Computed values

RbZnBr3 (Cmc21), gap: HSE06 by the Bethe-Salpeter equation (on r²SCAN's bands, from HSE06's gap) -> energy of the lowest optically active exciton (with Eg from HSE06) 4.19 eV
tetragonal Al4 Fe3 Mn1 (P4/mmm) by GGA-PBEsol (remark: the magnetic order is undecided) -> highest magnetic moment on any atom 2.11 μ_B, μ0M 0.04 T, absolute value of the spin polarization at EF 50 %, FM stabilisation energy against the most favourable competing order -2 meV per magnetic atom
hexagonal Au1 In1 Pr1 (P-62m), (10-10)-oriented surface by r²SCAN -> specific surface energy 1.17 J/m2
tetragonal ordered Zr0.75Ti0.25O2 (I-42m) by r²SCANh (remark: without LO-TO splitting) -> ω_max(Γ) 761 1/cm
hexagonal Ga1 Hf1 Ni1 (P-62m) by r²SCAN -> crystallographic density Dx 11.24 g/cm3, energy relative to the most stable decomposition products -66 meV/atom, crystal binding energy relative to isolated atoms 5.31 eV/atom, DOS(EF) 0.25 per eV per atom
orthorhombic Ag6 Ba5 (Cmmm) by r²SCAN -> line resistivity at 8 nm linewidth and 300 K (square cross-section, r2SCAN with any spin-orbit coupling correction) 44.5 μΩ-cm, τ_Drude(300 K) 14.9 fs, r2SCAN Ziman electron-phonon resistivity at 77 K, SOC-corrected where applicable 9.86 μΩ-cm, r2SCAN plasma frequency 2.77 eV, r2SCAN phonon-limited temperature coefficient of resistivity α at 300 K with any correction for spin-orbit coupling 0.339 % per K, ratio of worst-direction to best-direction resistivity in r2SCAN, after any SOC correction 2.22
Hf2(CN2)N2 (P-3m1) by Boltzmann equation in the hybrid HSE06 -> κC/(κP + κC) at 300 K (phonon BTE, HSE06) 8.65 %, κL,max/κL,min at 300 K (HSE06, BTE) 1.02, min. principal κL (300 K, BTE, HSE06) 3.31 W m⁻¹ K⁻¹, average phonon broadening relative to mode frequency at 300 K from the BTE with the HSE06 hybrid functional 4.29 %, Tr(κph)/3 at 300 K at the HSE06 level 3.36 W m⁻¹ K⁻¹
monoclinic Ag1 Ga1 Te3 Zn1 (Cm) by r²SCAN -> net spin moment 0.00 μ_B/atom
monoclinic Cs1 Se3 Te1 (P21/c), (10-2)-oriented surface by r²SCAN+rVV10 -> ionization potential 3.53 eV
Ag2CdSiTe4 (I-42m), temperature: 900, bands: hse06, carriers: holes, doping: 19 by perturbation theory (r²SCAN) -> AMSET input high-frequency relative permittivity 9.4
Bi5Ir2O12 (C2/m) by r²SCAN -> theoretical bandgap energy 0.00 eV
Ga2AlN3 (Imm2) by HSE -> theoretical bandgap energy 3.83 eV; vs experiment: Ga2AlN3 (alloy, P63mc): band gap 4.09 eV (film, photoluminescence peak)
kesterite CZTSe by r²SCAN, harmonic -> highest r2SCAN phonon frequency 234 1/cm, r2SCAN minimum phonon frequency ω_min over cell-doubling modes (< 0 if imaginary) 48 1/cm, upper edge divided by lower edge of the lowest-frequency gap in the r2SCAN phonon spectrum (set to 1 without a gap) 1.09, r2SCAN rms vibrational amplitude of Sn per Cartesian direction at 0 K 0.0387 Å, mean vibration frequency of tin atoms with the r²SCAN meta-GGA 137 1/cm, mean force constant of Sn (r2SCAN) 171 N/m
hexagonal Lu5 Ni1 Pb3 (P63/mcm) by r²SCAN -> net spin moment 0.00 μ_B/atom
trigonal Ca1 Ga1 Ge1 H1 (P3m1), temperature: 300, grain: 20, mass of: Ca, mass: 87.6 by Boltzmann equation in r²SCAN+rVV10, with Ca's mass set to 87.6 -> r2SCAN Boltzmann-transport lattice thermal conductivity κ_lat at 300 K, averaged over x, y and z, with the mass of one element artificially changed 6.75 W m⁻¹ K⁻¹, maximum directional κL at 300 K from the r2SCAN phonon Boltzmann transport equation with one element's mass modified 7.47 W m⁻¹ K⁻¹, lattice thermal conductivity along the least conductive direction at 300 K (BTE, r2SCAN, one element's atomic mass modified) 5.29 W m⁻¹ K⁻¹, lattice thermal conductivity anisotropy κ_max/κ_min at 300 K with one element's mass changed (BTE, r2SCAN) 1.41, r2SCAN BTE isotope-pure κph at T = 300 K, averaged over directions, with one element assigned a different mass 7.03 W m⁻¹ K⁻¹, average phonon linewidth-to-frequency ratio at 300 K from the r2SCAN Boltzmann transport equation with the mass of one element modified 1.18 %
cubic N7 O1 Ti8 (Fm-3m) by r²SCAN -> rigidity modulus 187 GPa, modulus of elasticity in tension 459 GPa